DFT results

According to LDA, Co4Ni4N in I4/mmm (1 + 1 superlattice) has a net magnetization of 0.81 Bohr magnetons per atom.
At the r²SCAN level, MnCoFe2 in P4/mmm, no. 123 ((3,3) superlattice) shows a net magnetization of 2.11 Bohr magnetons per atom.
According to PBEsol+SOC, Fe2ZnSi in P4/mmm has a net magnetization of 0.34 Bohr magnetons per atom.
At the HSE06 level, a sheet of MnSeTe shows a net magnetization of 1.05 Bohr magnetons per atom.
At the TASK level, VSnO4 in P-42_1m, no. 113 ((2,2) superlattice) shows a net magnetization of 0.17 Bohr magnetons per atom.
According to r²SCAN, NiAuAg2 in R3m, no. 160 has a net magnetization of 0.14 Bohr magnetons per atom.
At the HSE06 level, Co3Ni in P4/mmm shows a net magnetization of 1.61 Bohr magnetons per atom.
In experiments on UCuP2 (I4/mmm), the saturation moment per atom is 0.245 μB (single crystal, magnetisation). According to HISS, UCuP2 in P4/nmm, no. 129 has a net magnetization of 0.53 Bohr magnetons per atom.
According to BEEF-vdW, Sc4Os3Ru3Co2 in R-3m, no. 166 ((1,1) superlattice) has a net magnetization of 0.12 Bohr magnetons per atom.
At the r²SCAN+rVV10 level, a sheet of CrSCl (two layers, turned 180°, Cl over Cr) shows a net magnetization of 1.00 Bohr magnetons per atom.
At the HSE06 level, W2CoNi in I4/mmm, no. 139 shows a net magnetization of 0.28 Bohr magnetons per atom.
According to LDA, Hf4MnFeIr2 in P4/mmm, no. 123 ((1,1) superlattice) has a net magnetization of 0.09 Bohr magnetons per atom.